Pd7Rb2As4 in #166 by PBEsol => formation energy per atom -0.39 eV per atom
zirconium dichloride (ZrCl2) in #10 by r2SCAN+D4 => mass density 3.55 g/cm^3, total DOS at the Fermi energy 0.079 per eV per atom
NaRhTiO4 in Cmc21 by r2SCAN => mass density 5.38 g/cm^3, energy relative to the most stable decomposition products 50 meV atom⁻¹, atomisation energy per atom 5.37 eV per atom
Cr2ZrO8 in P-3m1, no spin by r2SCAN+rVV10 => mass density 3.57 g/cm^3, atomisation energy per atom 5.59 eV per atom
VNaSi2O6 pyroxene by r2SCAN+U => bulk modulus B 126 GPa [experiment: bulk modulus 114.7 GPa (single crystal, single-crystal XRD in diamond-anvil cell to 11 GPa)]
ordered Cs0.5Li1.5Te in #12 by r2SCAN => formation energy per atom -1.21 eV per atom
RuFeBa2O6 in #139 by r2SCAN+U => mass density 6.76 g/cm^3
barium iron molybdate (Ba2FeMoO6) in #63 by r2SCAN => highest magnetic moment on any atom 3.68 μ_B, magnetization 0.00 T, abs((N_↑ − N_↓)/(N_↑ + N_↓)) at E_F 0.0 %, energy change from FM to the most stable non-FM ordering -47 meV per magnetic atom [experiment: Ba2FeMoO6 (Fm-3m): ordered moment 4.1 μB (for Fe, 10 K, neutron powder diffraction), saturation moment per atom 0.36 μB (powder, SQUID magnetometry)]
GaCr5 in #12, double counting: following, kelvin: 600 by PBEsol+DMFT at 600 K, paramagnetic => E_g (DMFT, paramagnetic) 0.0 eV, DMFT quasiparticle mass enhancement m*/m_b 1.5, DMFT Sommerfeld coefficient C_el/T per formula unit 23.5 mJ/(mol K²), largest PM-state long-lived site magnetic moment along one axis calculated with DMFT 0.6 μ_B, largest DMFT instantaneous on-site magnetic moment (z component) 2.14 μ_B
calcium magnesium silicide (CaMgSi) in #62 by diffusion Monte Carlo on cohesion (with LDA's fixed nodes, against r2SCAN) => diffusion Monte Carlo correction to the cohesive energy -0.25 eV per atom
double perovskite ScKCs2Cl6 by r2SCAN0 => volume per atom 32.4 Å³/atom
BiF5 in I4/m by r2SCAN+rVV10 => total magnetic moment per atom 0.00 Bohr magnetons per atom